## B7N4P3 (I-4m2)
SCAN+rVV10 results
remark: doubtful
average electron effective mass: 0.79 mₑ

## Sc4Si3 (I-43d)
LDA results
remark: doubtful: it includes the strain energy of another functional's geometry
ΔE_f: -0.77 eV atom⁻¹

## BaCa2S3 (P-3m1)
PBEsol results
hole effective mass (harmonic mean over directions): 0.501 mₑ
Voigt–Reuss–Hill shear modulus: 34.08 GPa
modulus of elasticity (Hill average): 84.72 GPa
elastic tensor component C11: 94.51 GPa
elastic tensor component C12: 30.13 GPa

## orthorhombic ScIrGa₂ (Cmcm, No. 63)
r2SCAN results
a-axis lattice constant: 4.198 Å
length of lattice vector b: 9.638 Å
unit-cell parameter c: 6.609 Å
mass per unit volume: 9.357 g/cc
average nearest-neighbor distance: 2.591 Å
shortest bond length from Ir to its first coordination sphere: 2.536 Å

## WMoN (P4/nmm)
r2SCAN results
remark: without LO-TO splitting
highest optical phonon frequency at Γ: 591 cm⁻¹

## NiPbF6 (R-3)
r2SCAN results
volume: 13.4 Å^3/atom
experimental value: volume 13.71 Å³/atom (diffraction)

## rhombohedral Sc₂Se₃ (R-3, No. 148)
r2SCAN results
volume: 24.7 Å^3/atom

## tetragonal B₂AsSb (P-4m2, No. 115), sheared by +4.5% between the [100] and [001] axes
HSE06 results
calculated band-gap energy: 1.21 eV